Calculated properties

According to SCAN, ordered PbSe0.5Te0.5 in Pmn21, No. 31 has a calculated minimum direct energy gap of 0.677 eV. When PbSe0.5Te0.5 (alloy, Fm-3m) is measured, the band gap is 0.3 eV (300 K, optical gap).
According to r2SCAN, As2SnTeSe4 in P1, No. 1 has a calculated E_gap of 1.23 eV.
According to PET-MAD-S 1.6 (machine-learned potential), ordered ZnS0.5Se0.25Te0.25 in P3m1, No. 156 has a shear modulus (VRH average) of 29.85 GPa, a VRH Young's modulus of 77.28 GPa, an elastic modulus C11 of 103.8 GPa, an elastic modulus C12 of 44.61 GPa, an elastic modulus C13 of 36.07 GPa and an elastic modulus C33 of 124.1 GPa.
At the HSE06 level, Ag2CdGeS3Se in Cm, No. 8 shows a mean atomic volume of 24.0 Å3/atom.
According to LDA, BeZn3Se4 in P-43m, No. 215 (+3% uniaxial strain along [001], other dimensions held) has a direction-averaged hole mass m_h (harmonic mean) of 0.280 mₑ.
According to HSE06+D3, C9Cl5N in P-1, No. 2 has a calculated E_gap of 3.47 eV.
According to r²SCAN+rVV10, BiTl2FeO6 in R3 (remark: not the ground state) has a ΔE_f of -1.10 eV/atom.
According to r2SCAN, MgPdGa in I4mm, No. 107 has a mean atomic volume of 15.9 Å3/atom.
At the HSE06 level, perovskite potassium tantalum oxide (-1% biaxial strain in the (110) plane) shows a calculated E_gap of 3.51 eV. As measured, unstrained KTaO3 (perovskite, Pm-3m) has a band gap of 3.5 eV.
At the LDA level, CaIr2In2 in I4/mmm (started as I4/mmm) shows a DOS near E_F (about ±0.2 eV) of 0.437 states/eV per atom.
At the PBEsol level, V3GaC in Cmcm, No. 63 (at 6 GPa) (remark: doubtful: two programs disagree under PBEsol) shows a reflectivity R(λ = 589 nm) of 49.11 %, an Im(ñ) at 589 nm of 2.727 and an Im(ñ) at 193 nm of 2.159.
According to r2SCAN, ordered Hf0.5Zr0.5SiO4 in Pm, No. 6 (on the lattice of HfZrTi2O8) has a direction-averaged hole mass m_h (harmonic mean) of 1.877 mₑ.